* CdZnTe2 [P3m1]: PBE lattice parameter a 4.518 Å, lattice parameter c 22.27 Å, density ρ 5.477 g/cm^3, average nearest-neighbor distance ⟨d_NN⟩ 2.734 Å
* LaAlSi [I4_1md], -1.2% (001) biaxial strain: LDA lattice parameter a 4.193 Å, lattice parameter c 14.65 Å, density ρ 5.003 g/cm^3, average nearest-neighbor distance ⟨d_NN⟩ 2.682 Å, distance from lanthanum to the closest atom in its first coordination shell 3.198 Å, d_max from La to its first coordination shell 3.235 Å; vs experimental value: unstrained LaAlSi (I41md): a = 4.306, c = 14.664 Å (single crystal, 150 K, single-crystal X-ray diffraction)
* CoNi3Si4 [Pm]: PBE lattice parameter a 5.202 Å, b lattice parameter 3.255 Å, lattice parameter c 5.715 Å, density ρ 5.960 g/cm^3, average nearest-neighbor distance ⟨d_NN⟩ 2.279 Å, cell angle beta (conventional cell) 90.14 deg
* La2Cl3I3 [Amm2]: PBE+D3(BJ) lattice parameter a 9.450 Å, b lattice parameter 4.311 Å, lattice parameter c 12.34 Å, density ρ 5.052 g/cm^3, average nearest-neighbor distance ⟨d_NN⟩ 3.025 Å, distance from iodine to the closest atom in its first coordination shell 3.262 Å
* dimolybdenum carbide (Mo2C) [Pbcn], -0.5% (001) biaxial strain: LDA lattice parameter a 4.666 Å, b lattice parameter 5.937 Å, lattice parameter c 5.170 Å, density ρ 9.457 g/cm^3, average nearest-neighbor distance ⟨d_NN⟩ 2.075 Å, distance from carbon to the closest atom in its first coordination shell 2.075 Å; vs experimental value: Mo2C (Pbcn): a = 4.731 Å (powder XRD, on the paper's own axes); unstrained Mo2C (α, Pbcn): density 8.9 g/cm³
* AgIn [P4/mmm], +3% biaxial strain in the (110) plane: r2SCAN lattice parameter a 3.080 Å, lattice parameter c 4.423 Å, density ρ 8.831 g/cm^3, average nearest-neighbor distance ⟨d_NN⟩ 3.054 Å, distance from indium to the closest atom in its first coordination shell 3.054 Å, d_max from In to its first coordination shell 3.153 Å
* HfMoS2Te2 [P3m1], +1.6% biaxial strain in the (0001) plane: rev-vdW-DF2 lattice parameter a 3.548 Å, lattice parameter c 13.07 Å, density ρ 6.921 g/cm^3, average nearest-neighbor distance ⟨d_NN⟩ 2.606 Å, distance from hafnium to the closest atom in its first coordination shell 2.505 Å, d_max from Hf to its first coordination shell 2.505 Å
* LaYRu6Si4 [Pmmm]: PBEsol lattice parameter a 3.621 Å, b lattice parameter 5.544 Å, lattice parameter c 9.580 Å, density ρ 8.172 g/cm^3, average nearest-neighbor distance ⟨d_NN⟩ 2.542 Å, distance from silicon to the closest atom in its first coordination shell 2.407 Å
* h-BN [P63/mmc], -0.8% uniaxial strain along [11-20]: rev-vdW-DF2 lattice parameter a 2.508 Å, lattice parameter c 6.544 Å, density ρ 2.323 g/cm^3, average nearest-neighbor distance ⟨d_NN⟩ 1.443 Å, distance from boron to the closest atom in its first coordination shell 1.443 Å, d_max from B to its first coordination shell 1.449 Å; vs experimental value: unstrained BN (hexagonal, P63/mmc): a = 2.5, c = 6.7 Å, density 2.3 g/cm³ (theoretical full density)
* Au7In3Sn2Bi3 [P3m1], -1.5% (0001) biaxial strain: PBE lattice parameter a 4.551 Å, lattice parameter c 21.12 Å, density ρ 11.34 g/cm^3, average nearest-neighbor distance ⟨d_NN⟩ 2.885 Å, distance from gold to the closest atom in its first coordination shell 2.775 Å, ε_⊥ (normal to the (0001) plane) 3.038 %
* W2Mo2Se3Te5 [P3m1]: rev-vdW-DF2 lattice parameter a 3.447 Å, lattice parameter c 27.36 Å, density ρ 8.460 g/cm^3, average nearest-neighbor distance ⟨d_NN⟩ 2.659 Å, distance from tungsten to the closest atom in its first coordination shell 2.723 Å, d_max from W to its first coordination shell 2.724 Å
* HZO (HfZrO4) [P-4m2]: PBE lattice parameter a 3.608 Å, lattice parameter c 5.247 Å, density ρ 8.113 g/cm^3, average nearest-neighbor distance ⟨d_NN⟩ 2.077 Å, distance from zirconium to the closest atom in its first coordination shell 2.077 Å, d_max from Zr to its first coordination shell 2.077 Å